{"formula": "Pt2AgAu9", "sg": "P4/mmm", "xc": "r²SCAN", "DOS at EF with SOC [per eV per atom]": 0.39}
{"formula": "α-MoB2", "sg": "P6/mmm", "xc": "r²SCAN", "bulk modulus K [GPa]": 314, "expt.": "bulk modulus = 317 GPa (powder, synchrotron XRD in a diamond anvil cell to 32.1 GPa)"}
{"formula": "AgCa2Pt3Sn4", "sg": "No. 115", "xc": "r²SCAN", "mean Bader charge on calcium atoms [e]": 1.47, "mean Bader charge on platinum atoms [e]": -1.40, "mean Bader charge on silver atoms [e]": -0.39, "mean Bader charge on tin atoms [e]": 0.42}
{"formula": "Ca2CuNi", "sg": "No. 11", "xc": "r²SCAN", "elastic stiffness C46 [GPa]": 0.3}
{"formula": "RaCm2Si2S8", "sg": "No. 9", "xc": "r2SCAN+rVV10", "formation energy per atom [eV atom⁻¹]": -1.66}
{"formula": "C3Ca3IrN3", "sg": "No. 176", "xc": "r2SCAN shifted to the HSE06 gap", "refractive index n (λ → ∞)": 2.55, "ion-clamped dielectric constant": 6.48, "n(589 nm)": 2.93, "optical anisotropy Δn in the long-wavelength limit": 0.602, "birefringence (λ = 589 nm)": 0.972, "direct absorption edge (α = 1 μm⁻¹) [eV]": 2.30}
{"formula": "LiTl2GdCl6", "sg": "P-1", "xc": "r2SCAN+rVV10", "NN Li–Cl separation [Å]": 2.50, "NN Gd–Cl separation [Å]": 2.64, "NN Tl–Cl separation [Å]": 3.24}
{"formula": "K2Li2ZrS4", "sg": "C2/m", "xc": "r²SCAN", "conduction-band effective mass along b [mₑ]": 0.30, "electron m* (∥ c) [mₑ]": 0.75}
{"formula": "Ca3Sb2", "sg": "No. 164", "xc": "r2SCAN+rVV10", "mean Bader charge on calcium atoms [e]": 1.40, "mean Bader charge on antimony atoms [e]": -2.10}
{"formula": "Br8KPb2Y", "sg": "No. 10", "xc": "r2SCAN+rVV10", "3p orbital population per K atom (occupied states)": 6.0, "occupied K 3p band center relative to the valence band maximum [eV]": -11.94, "6s orbital population per Pb atom (occupied states)": 2.0, "occupied Pb 6s band center relative to the valence band maximum [eV]": -6.39, "6p orbital population per Pb atom (occupied states)": 1.3, "4d orbital population per Y atom (occupied states)": 1.6}
{"formula": "P2Pd3Y", "sg": "No. 12", "xc": "r²SCAN", "ρλ along the worst axis [×10⁻¹⁶ Ω m²]": 45.4}
{"formula": "Ga7La3Ni4", "sg": "No. 12", "xc": "r²SCAN", "formation energy per atom [eV atom⁻¹]": -0.56}
{"formula": "RhTaTi2", "sg": "No. 123", "xc": "r²SCAN", "ρλ along the worst axis [×10⁻¹⁶ Ω m²]": 23.1}
{"formula": "C4H8N2O", "sg": "No. 14", "xc": "r2SCAN+rVV10", "avg. Bader vol. (C) [Å3]": 7.3, "avg. Bader vol. (H) [Å3]": 5.6, "avg. Bader vol. (O) [Å3]": 17.0, "avg. Bader vol. (N) [Å3]": 12.1}
{"formula": "FePtCu", "sg": "P21/m", "xc": "r²SCAN", "elastic stiffness C46 [GPa]": 2.7}
{"formula": "AlHfRu", "sg": "No. 189", "xc": "r²SCAN", "absorption cross section per unit volume of a small sphere in water from 400 to 700 nm [μm²/μm³]": 11, "absorption cross section per unit volume of a small sphere in water from 700 to 1350 nm [μm²/μm³]": 5.8}